DFT results

1. 2H-silicon carbide (P6_3mc, #186), (11-20) plane strained biaxially by +2%: MEAM (force field) minimum optical phonon frequency ω_min at the Γ point (imaginary modes negative) 271.8 cm^-1
2. Ni4Al3Sn (Im-3m): PBEsol minimum optical phonon frequency ω_min at the Γ point (imaginary modes negative) 88.37 cm^-1
3. TiO2 (P6222), -4.5% biaxial strain in the (11-20) plane, other dimensions held: PBEsol minimum optical phonon frequency ω_min at the Γ point (imaginary modes negative) -134.4 cm^-1, ⟨ε∞⟩ 3.679, static refractive index n(0) averaged over directions 1.918 [measured: unstrained TiO2 (P42/mnm): electronic permittivity 6.34 (average over crystal directions); unstrained TiO2 (anatase, I41/amd): refractive index 2.55 (powder)]
4. BiSbS2I2 (Pmn21), +1% uniaxial strain along [100]: SevenNet-0+D3(BJ) (machine-learned potential) minimum optical phonon frequency ω_min at the Γ point (imaginary modes negative) 26.33 cm^-1
5. 3R-copper indium oxide, (11-20) plane strained biaxially by +2.25%: r²SCAN minimum optical phonon frequency ω_min at the Γ point (imaginary modes negative) 125.7 cm^-1
6. tetragonal Ag2CuIn (P4/mmm, #123): MACE-MPA-0 (machine-learned potential) minimum optical phonon frequency ω_min at the Γ point (imaginary modes negative) 76.67 cm^-1
7. tin diselenide (SnSe2), 2D sheet, +1.2% in-plane biaxial strain: PBE minimum optical phonon frequency ω_min at the Γ point (imaginary modes negative) 103.2 cm^-1
8. L12 ZrIr3 (Pm-3m): PBE minimum optical phonon frequency ω_min at the Γ point (imaginary modes negative) 135.3 cm^-1